Computed values

Y3O3S [R-3] by DFT (r2SCAN) -> elastic stiffness constant C$_{15}$ -4.5 GPa
Th2ScNi2 [P4/mbm] by DFT (r2SCAN) -> Re(ε) at 633 nm -5.9, dielectric loss factor ε″ at 633 nm wavelength 24
Ti$_5$Ge$_3$ [No. 193] by DFT (r2SCAN) -> colour parameter L* 78, CIE a* 1, b* (CIELAB color) 7, colour coordinate C* (CIELAB) 7
C$_4$H$_8$ClNO$_2$S [No. 14] by r²SCAN+rVV10 -> m$_h$* (∥ a) 2.1 m_e, b-axis hole mass m$_h$,b 36 m_e
Rb$_2$AgCl$_3$ [No. 62] by r²SCAN+rVV10 -> B/G ratio 2.29, longitudinal elastic wave velocity (v$_l$) 3.04 km s⁻¹, transverse acoustic velocity 1.60 km s⁻¹, average sound speed v$_{avg}$ 1.78 km s⁻¹, Debye temperature 172 K, amorphous limit of the lattice thermal conductivity 0.36 W/(m K)
RbGaS$_2$ [No. 15] by r²SCAN+rVV10 -> minimum gallium–sulfur bond distance d$_{min}$ 2.27 angstrom, minimum rubidium–sulfur bond distance d$_{min}$ 3.31 angstrom
NbFe4B2 [Cmmm] by DFT (r2SCAN) -> bare intraband plasma frequency ħω_p 4.40 eV, smallest eigenvalue of the unscreened plasma frequency tensor 4.15 eV, lowest volume plasmon energy E$_p$ 20.51 eV, −ε$_1$/ε$_2$ at 633 nm 0.20, absorptance averaged over the solar spectrum in the opaque limit 37 %, T$_{lum}$ (film thickness 10 nm) 22 %
MgSi [No. 62] by DFT (r2SCAN) -> bare intraband plasma frequency ħω_p 3.21 eV, smallest eigenvalue of the unscreened plasma frequency tensor 2.50 eV, lowest volume plasmon energy E$_p$ 15.17 eV, absorptance averaged over the solar spectrum in the opaque limit 47 %, T$_{lum}$ (film thickness 10 nm) 16 %, width of the photon-energy range with hyperbolic dispersion 0.08 eV
TlAg2CrF8 [P2/m] by r²SCAN+U -> calculated bandgap energy 0.79 eV
Sc$_2$TlP [No. 166] by DFT (r2SCAN) -> R at λ = 450 nm 44 %, R at λ = 550 nm 45 %, R at λ = 633 nm 49 %, R at λ = 650 nm 49 %
chlorothionite K$_2$Cu(SO$_4$)Cl$_2$ by DFT (r2SCAN) -> Cu local moment 0.62 Bohr magnetons
Cs$_2$SnGeBr$_6$ [No. 225] by hybrid DFT (HSE06) -> calculated bandgap energy 0.78 eV [experiment: Cs2SnGeBr6 (alloy, Pm-3m): band gap = 1.9 eV (diffuse reflectance)]
Co4Al13 [C2/m] by DFT (r2SCAN) -> colour parameter L* 77, CIE a* -1, b* (CIELAB color) 0.00, colour coordinate C* (CIELAB) 1
Ca$_2$PdZn$_4$Ge$_3$ [No. 115] by DFT (r2SCAN) -> minimum zinc–germanium bond distance d$_{min}$ 2.43 angstrom, minimum palladium–zinc bond distance d$_{min}$ 2.54 angstrom, minimum calcium–zinc bond distance d$_{min}$ 3.17 angstrom
Sc2V4Si5 [Ibam] by DFT (r2SCAN) -> electric field gradient (EFG) V$_{zz}$ at scandium nuclei -0.72 ×10²¹ V/m², scandium electric field gradient (EFG) asymmetry parameter 0.66, Sc quadrupolar coupling constant C$_Q$ (absolute value) 3.86 MHz, highest pure quadrupole resonance frequency of scandium 0.789 MHz
Rb2GeAs2Se6 [P-3] by r²SCAN+rVV10 -> minimum arsenic–selenium bond distance d$_{min}$ 2.40 angstrom, minimum germanium–selenium bond distance d$_{min}$ 2.57 angstrom, minimum rubidium–selenium bond distance d$_{min}$ 3.44 angstrom
CaCr3(BO3)4 [R32] by r²SCAN+U -> Cr local moment 2.23 Bohr magnetons
Sc$_3$Au$_2$Al$_3$ [No. 189] by DFT (r2SCAN) -> Re(ε) at 633 nm -3.8, dielectric loss factor ε″ at 633 nm wavelength 19
Na$_3$PuO$_4$(O$_2$) [No. 14] by DFT (r2SCAN) -> magnitude of m$_s$(Pu) with SOC 0.93 Bohr magnetons
Zr$_6$PdN [No. 2] by DFT (r2SCAN) -> mean atoms-in-molecules (AIM) charge on Zr 0.67 e, mean atoms-in-molecules (AIM) charge on Pd -2.09 e, mean atoms-in-molecules (AIM) charge on N -1.96 e
Tl$_2$SrMnCl$_6$ [No. 148] by hybrid DFT (HSE06) -> calculated minimum direct band gap 5.09 eV, calculated fundamental gap including spin–orbit effects 4.73 eV
LuAu$_3$ [No. 59] by DFT (r2SCAN) -> electric field gradient (EFG) V$_{zz}$ at lutetium nuclei 2.88 ×10²¹ V/m², lutetium electric field gradient (EFG) asymmetry parameter 0.87, Lu quadrupolar coupling constant C$_Q$ (absolute value) 243 MHz, highest pure quadrupole resonance frequency of lutetium 47.9 MHz
Cu15Nb2V3S20 [P-42m] by DFT (r2SCAN) -> incompressibility 45 GPa
TlPb2CeBr8 [P2/m] by r²SCAN+U -> net magnetic moment μ 0.08 μ_B/atom